{"formula": "NiSiTi", "sg": "F4̄3m, No. 216", "case": "lattice parameters set to VNiSi values", "xc": "r2SCAN", "maximum local spin moment [μ_B]": 0.000}
{"formula": "CdMnTe₂", "sg": "Cm, No. 8", "xc": "LDA (VWN)", "maximum local spin moment [μ_B]": 4.094}
{"formula": "CoBr2", "case": "sheet, +2.4% uniaxial strain along a shortest lattice vector, other dimensions held", "xc": "optB88-vdW", "maximum local spin moment [μ_B]": 2.395}
{"formula": "Ba₂CuO₆Te", "sg": "I4/mmm, No. 139", "case": "+3% (110) biaxial strain, out-of-plane dimension fixed", "xc": "PBEsol", "maximum local spin moment [μ_B]": 0.552, "mean in-plane stress σ_∥ (positive = tensile) [GPa]": 6.101}
{"formula": "Ag₃BGd", "sg": "Pm3̄m, No. 221", "xc": "PBEsol", "maximum local spin moment [μ_B]": 6.793}
{"formula": "Fe₃Mn₂O₈", "sg": "Cmce, No. 64", "xc": "PBE+U", "maximum local spin moment [μ_B]": 4.250}
{"formula": "F₆MnNiRb", "sg": "Imma, No. 74", "xc": "PBE+U", "maximum local spin moment [μ_B]": 3.840}
{"formula": "Br₃Cr", "case": "isolated sheet", "xc": "HSE06", "maximum local spin moment [μ_B]": 3.119}
{"formula": "Ba₂FeO₆Re", "sg": "I4/mmm, No. 139", "xc": "r2SCAN", "maximum local spin moment [μ_B]": 3.810}
{"formula": "NiAs-type CrSe", "xc": "HSE06", "remark": "not the ground state", "maximum local spin moment [μ_B]": 3.943, "experiment": "ordered moment = 2.9 μB (powder, for Cr, in the basal plane, neutron diffraction)"}
{"formula": "Nb2VCo9", "sg": "P63mc", "xc": "PBE", "maximum local spin moment [μ_B]": 1.510}
{"formula": "F₅K₂Mn", "sg": "C2/m, No. 12", "xc": "r2SCAN", "maximum local spin moment [μ_B]": 3.750}
{"formula": "Al₂FeLa₃O₉", "sg": "P4/mmm, No. 123", "xc": "revPBE", "remark": "doubtful: the k-mesh, or the interpolation on it, may be too coarse", "maximum local spin moment [μ_B]": 2.195}
{"formula": "ilmenite-type MnO₃Sn", "case": "5 GPa", "xc": "r2SCAN+rVV10", "maximum local spin moment [μ_B]": 4.497}
{"formula": "layered perovskite F₄MnRb₂", "case": "under biaxial strain of +0.75% in the (001) plane", "xc": "LDA", "maximum local spin moment [μ_B]": 4.779}
{"formula": "MnB4O7", "sg": "Pmn21", "xc": "PBE+U", "maximum local spin moment [μ_B]": 4.670}
{"formula": "BaO₈V₄", "sg": "C2/m, No. 12", "xc": "PBE+U", "maximum local spin moment [μ_B]": 1.860}
{"formula": "CEuSeZn₂", "sg": "P3m1, No. 156", "case": "under biaxial strain of -3% in the (0001) plane", "xc": "PBE", "maximum local spin moment [μ_B]": 6.564, "strain energy E_s [meV atom⁻¹]": 14.85, "mean in-plane stress σ_∥ (positive = tensile) [GPa]": -4.508}
{"formula": "ClINi", "case": "isolated sheet, isotropic in-plane strain of -1%", "xc": "vdW-DF2", "maximum local spin moment [μ_B]": 1.382, "strain energy E_s [meV atom⁻¹]": 1.385, "average in-plane stress σ_2D (+ tensile, − compressive) [N/m]": -0.539}
{"formula": "V9Re4As", "sg": "P63/mmc", "xc": "PBE", "maximum local spin moment [μ_B]": 0.000}
{"formula": "SrRuO3", "sg": "I4/mcm", "xc": "PBE", "remark": "doubtful", "maximum local spin moment [μ_B]": 1.315, "experiment": "SrRuO3 (perovskite, Pnma): ordered moment = 1.4 μB (for Ru, neutron diffraction)"}
{"formula": "P₃Sr₃V", "sg": "Cmce, No. 64", "xc": "PBE", "maximum local spin moment [μ_B]": 0.770}
{"formula": "Ag₅CrO₄", "sg": "Pmn2₁, No. 31", "xc": "PBE+U", "maximum local spin moment [μ_B]": 2.030}
{"formula": "Co₃PtS₂Sn", "sg": "R3̄m, No. 166", "case": "uniaxially strained by +1.6% along [0001], zero transverse strain", "xc": "PBEsol", "maximum local spin moment [μ_B]": 0.806, "strain energy E_s [meV atom⁻¹]": 1.973, "uniaxial stress (tension positive) [GPa]": 3.106}
{"formula": "Cl₃Cr", "case": "isolated sheet", "xc": "PBE", "maximum local spin moment [μ_B]": 2.685}
{"formula": "FeInO₃Tl", "sg": "Pnma, No. 62", "xc": "PBE+U", "maximum local spin moment [μ_B]": 4.240}
{"formula": "CrHO₂", "sg": "Cmcm, No. 63", "xc": "PBEsol", "maximum local spin moment [μ_B]": 2.726}
{"formula": "CsCuVN2", "sg": "P-4m2", "case": "on the lattice of RbCuVN2", "xc": "LDA", "remark": "doubtful", "maximum local spin moment [μ_B]": 0.295}
{"formula": "Ni₂O₅Y₂", "sg": "Pbam, No. 55", "xc": "r2SCAN", "maximum local spin moment [μ_B]": 1.580}
{"formula": "FeAl2F9", "sg": "P-3m1", "case": "-1% biaxial strain in the (0001) plane", "xc": "PBE", "maximum local spin moment [μ_B]": 4.187, "strain energy E_s [meV atom⁻¹]": 1.627, "mean in-plane stress σ_∥ (positive = tensile) [GPa]": -1.605}
{"formula": "K6TiMn2F18", "sg": "P-3m1", "xc": "PBE+U", "maximum local spin moment [μ_B]": 2.980}
{"formula": "FeNiO2", "sg": "C2/m", "xc": "PBEsol", "maximum local spin moment [μ_B]": 3.385}